First-principles data

With r²SCANh, we obtain for the barium tantalum niobium oxide BaTaNbO6 (P63) a computed minimum direct energy gap of 5.29 eV, a computed energy gap including spin-orbit interaction of 5.23 eV, a density ρ of 6.02 g cm⁻³ and a formation energy ΔE_cp relative to the most competing phases of 13 meV/atom.
Calculations on Y2TeS2 (P-3m1) (carriers: holes) with PBEsol, with the gap widened to HSE06's yield a high-frequency dielectric constant with the band gap corrected to the HSE06 value of 7.0 and a static dielectric constant with the band gap corrected to the HSE06 value of 17.8.
With r²SCAN+rVV10, we obtain for Sc2Ti5Ge2N10 (P2/m) an average volume per atom of 10.4 Å³/atom.
Calculations on the sodium niobium oxide Na3NbO4 (P2/c) (gap: G0W0) with derived from the Bethe-Salpeter equation (on r²SCAN's bands, from G0W0's gap), with any spin-orbit correction yield a first bright exciton energy with spin-orbit correction of 4.76 eV.
With Boltzmann equation in r²SCAN, with Ga's mass set to 27, we obtain for GaAl(BO3)2 (R-3) (temperature: 300, grain: 20, mass of: Ga, mass: 27.0) an orientationally averaged lattice thermal conductivity κ_lat with boundary scattering in 20 nm grains and the mass of one element changed (r²SCAN-BTE, T = 300 K) of 13.29 W/m·K.
With r²SCAN+rVV10, we obtain for GaAlGe4As2 (R3m) a shear modulus G of 49 GPa and a Young modulus of 121 GPa.
Calculations on SrY2Te3 (P63/mmc) with DFT-r2SCAN yield a spin polarization of the current (negative for minority spin) of 0.00 %, an ω_p,min over all directions of 1.95 eV, a maximum plasma frequency over all directions of 3.50 eV, a resistivity–MFP product of 28.1 10⁻¹⁶ Ω m², a ρλ figure of merit along the optimum axis of 22.3 10⁻¹⁶ Ω m² and a worst-axis ρλ product of 58.3 10⁻¹⁶ Ω m².
Calculations on Fe2CoNi intermetallic (Fm-3m) (compare: mixture) with DFT (LDA) yield a volume in the local-density approximation of 10.58 Å³/atom, a LDA-calculated formation enthalpy ΔH_f at 0 K of 0.174 eV atom⁻¹ and a largest magnetic moment on any atom from DFT-LDA of 2.54 μB.
With DFT-r2SCAN, we obtain for BiNbO4 (P-1) an average volume per atom of 13.8 Å³/atom. Measurements on it find a volume of 13.55 Å³/atom (diffraction).
With linear response in r²SCAN, we obtain for the indium titanium nitride InTi3N2 (P63/mmc) (spin-orbit: if heavy) an electron-phonon coupling parameter λ_el-ph of 0.66.
With DFT-PBEsol, we obtain for Y2Cu3Ga5 intermetallic (P4mm) a B_0 of 100 GPa.
Calculations on NaBeP (P63/mmc) with r²SCAN+rVV10 yield a formation energy from the elements of -0.58 eV atom⁻¹.